{"formula": "monoclinic F₈Lu₂Pb", "sg": "Cm", "xc": "HSE06", "calculated E_gap [eV]": 7.20}
{"formula": "Cs5PtCl3", "sg": "P-62m", "xc": "HSEsol", "calculated E_gap [eV]": 2.20}
{"formula": "tetragonal Na₃S₄V", "sg": "P-42₁c", "xc": "HSE06", "calculated E_gap [eV]": 1.99}
{"formula": "cubic Ni₄RuZr", "sg": "F-43m", "xc": "PBEsol", "calculated E_gap [eV]": 0.00}
{"formula": "Re3Te4Cl", "sg": "P-1", "xc": "HSE06", "calculated E_gap [eV]": 0.93}
{"formula": "monoclinic Hf₂N₅ScTi", "sg": "Cm", "xc": "HSE06", "calculated E_gap [eV]": 1.98}
{"formula": "tetragonal Cu₃GeMn", "sg": "P4/nmm", "xc": "PBE", "calculated E_gap [eV]": 0.00}
{"formula": "Cs2PbI2Cl2", "sg": "I4/mmm", "xc": "HSE06", "calculated E_gap [eV]": 3.20, "experiment": "optical gap 3.04 eV"}
{"formula": "tetragonal Cl₄GaTl", "sg": "I4₁/a", "xc": "HSE06", "calculated E_gap [eV]": 4.90}
{"formula": "CuGeO3", "sg": "Cc", "xc": "rev-vdW-DF2", "calculated E_gap [eV]": 0.51, "experiment": "CuGeO3 (Pmma): optical gap 3.5 eV (roughly, at an unstated temperature, from the absorption edge)"}
{"formula": "RbCrBr3", "sg": "C2/c", "xc": "r2SCAN+rVV10", "calculated E_gap [eV]": 0.87}
{"formula": "tetragonal CuFSSr", "sg": "P4/nmm", "xc": "HSE06", "calculated E_gap [eV]": 2.88, "experiment": "band gap 3.1 eV"}